DFT results

Rb2Fe4Zn2O7 (space group P42/mnm, tetragonal); PBE+U; unit cell dimension a: 10.95 Å; cell parameter along the c axis: 3.630 Å
GeSi5C5Sn (space group R3, rhombohedral), -1% isotropic strain within the (0001) plane; PBE; unit cell dimension a: 5.671 Å; cell parameter along the c axis: 16.35 Å; calculated density: 4.287 g cm⁻³; mean nearest-neighbour (NN) spacing: 1.947 Å; shortest Sn–X distance (X in the first shell): 2.214 Å; longest Sn bond length in the first coordination shell: 2.237 Å
rhombohedral barium titanate (space group R3m, rhombohedral), +1.6% isotropic strain within the (0001) plane; PBE; unit cell dimension a: 5.831 Å; cell parameter along the c axis: 7.061 Å; calculated density: 5.588 g cm⁻³; mean nearest-neighbour (NN) spacing: 2.052 Å; shortest Ti–X distance (X in the first shell): 1.865 Å; longest Ti bond length in the first coordination shell: 1.865 Å; vs expt.: unstrained BaTiO3 (R3m): a = 5.655, c = 6.953 Å (diffraction); unstrained BaTiO3 (tetragonal, P4mm): density = 6.02 g/cm³ (calculated from crystal structure)
LiAuCl2 (space group R-3m), at 9 GPa; r2SCAN; unit cell dimension a: 3.395 Å; cell parameter along the c axis: 19.70 Å; calculated density: 6.959 g cm⁻³; mean nearest-neighbour (NN) spacing: 2.481 Å; mean Au-site bond distance (CN = 6): 2.734 Å
In6AlP4As3 (space group R3m, rhombohedral), uniaxial strain ∥ [0001]: -0.5%; PBEsol; unit cell dimension a: 4.182 Å; cell parameter along the c axis: 71.38 Å; calculated density: 4.905 g cm⁻³; mean nearest-neighbour (NN) spacing: 2.527 Å; shortest Al–X distance (X in the first shell): 2.356 Å; longest Al bond length in the first coordination shell: 2.496 Å
SnSi4C5 (space group Cm, monoclinic), uniaxial strain ∥ [010]: +1%; PBEsol; unit cell dimension a: 10.52 Å; b-axis lattice constant: 3.198 Å; cell parameter along the c axis: 7.774 Å; calculated density: 4.255 g cm⁻³; mean nearest-neighbour (NN) spacing: 1.906 Å; shortest C–X distance (X in the first shell): 1.857 Å
Bi3SbSeTe5 (space group Pm, monoclinic), uniaxial strain ∥ [100]: -1.6%; PBE+D3(BJ); unit cell dimension a: 7.353 Å; b-axis lattice constant: 4.329 Å; cell parameter along the c axis: 10.34 Å; calculated density: 7.591 g cm⁻³; mean nearest-neighbour (NN) spacing: 3.005 Å; shortest Te–X distance (X in the first shell): 2.978 Å
GdCuInO4 (space group I4mm, tetragonal), P = 2 GPa; PBEsol; unit cell dimension a: 3.819 Å; cell parameter along the c axis: 11.40 Å; calculated density: 7.985 g cm⁻³; mean nearest-neighbour (NN) spacing: 2.076 Å; shortest O–X distance (X in the first shell): 1.910 Å; longest O bond length in the first coordination shell: 2.265 Å